Computed values

## AuNi3O (Pm-3m), Fe-for-Au substitution, 1 in 7
r2SCAN+rVV10 results
density of states within about 0.4 eV of the Fermi level: 0.873 states/eV per atom
spin polarisation near the Fermi level: -24.24 %
net spin moment of the cell: 6.314 μB
largest spin moment on one atom: 3.419 μB

## AlB2-type YbB2, O-for-B substitution, 1 in 36
MS-PBEl results
density of states within about 0.4 eV of the Fermi level: 0.286 states/eV per atom

## MnFe5PtCo (Amm2)
PBEsol+DMFT results
largest lasting moment of a d shell in the paramagnet: 3.452 μB
largest instantaneous moment of a d shell: 3.635 μB

## LiSbS (P21/m), (010) surface, 15.2 Å film
N12 results
calculated band gap: 0.00 eV

## Al7P3As4 (R3m), neutral As monovacancy (site 4 of 4), 42-atom cell
rev-vdW-DF2 results
calculated gap between filled and empty levels: 0.000 eV

## ScPO3 (R3m)
PBEsol results
volume: 14.1 Å³ per atom

## GaPd2LaMg (I-4m2), neutral Ga monovacancy, 25-atom cell
PBEsol results
density of states within about 0.4 eV of the Fermi level: 0.553 states/eV per atom

## Fe3Mg2P (R-3m), Zn-for-Fe substitution, 1 in 12
AM05 results
remark: not the ground state; doubtful: it includes the strain energy of another functional's geometry
substitution energy: 0.26 eV

## AgTi, (101) thin film, about 14 Å thick, with Cu for the outermost Ag
BLYP results
work function: 3.50 eV

## Bi2AgSbTe4 (I4/mmm)
PBEsol results
remark: doubtful: the cell and its end members may not have kept one structure
energy of mixing from AgSb3Te4 and AgBi3Te4 in the I4/mmm structure: 8.596 meV/atom

## Pb4SSe3 (Imm2), Sb substituting for Pb (site 2 of 3), 1 in 16
PBEsol results
remark: doubtful
substitution energy: 1.08 eV

## FeKFr2F6 (Fm-3m), Rb-for-K substitution, 1 in 4
PBEsol results
calculated widest gap near the Fermi level: 1.387 eV
calculated gap between filled and empty levels: 1.387 eV

## CuCNS (P63mc)
MS-B86bl results
calculated widest gap near the Fermi level: 2.465 eV
calculated gap between filled and empty levels: 2.465 eV
experimental value: band gap = 3.6 eV

## Co4NbSc (F-43m), Pt-for-Co substitution, 1 in 16
HSE06 results
density of states within about 0.4 eV of the Fermi level: 0.749 states/eV per atom

## Ga2Se2Te (I41md)
r²SCAN results
calculated widest gap near the Fermi level: 2.098 eV
calculated gap between filled and empty levels: 2.098 eV

## IrCuZnGa, (100) film, about 10 Å thick
HSEsol results
work function: 4.56 eV

## FeIrCaGe2 (I-4m2), Ru-for-Fe substitution, 1 in 5
PBEsol results
substitution energy: -0.52 eV

## MnSr2S2F2 (P-4m2), Cr-for-Mn substitution, 1 in 4
r2SCANh results
calculated gap between filled and empty levels: 1.555 eV
net spin moment of the cell: 1 μB
largest spin moment on one atom: 4.349 μB

## Ga2ZnSe4 (Fd-3m)
evGW0@PBEsol results
calculated band gap: 1.25 eV
experimental value: Ga2ZnSe4 (phase not stated): band gap = 2.2 eV (298 K, approximate)

## Al5InAs6 (R3), neutral In self-interstitial, 24-atom cell
HSE06 results
calculated widest gap near the Fermi level: 0.913 eV
calculated gap between filled and empty levels: 0.000 eV

## PdCuGaO4 (Imma)
B3PW91 results
calculated widest gap near the Fermi level: 1.140 eV
calculated gap between filled and empty levels: 1.140 eV

## Mg2PbS3 (P-3m1), (11-20) surface, 9.5 Å film
HSE06 results
electron affinity: 3.36 eV

## Pt2IrMo3 (P2/m), (1 0 0) slab, 4.9 Å film
HSE06 results
work function: 5.24 eV

## Ag3Au7 (C2/m)
N12 results
density of states within about 0.4 eV of the Fermi level: 0.260 states/eV per atom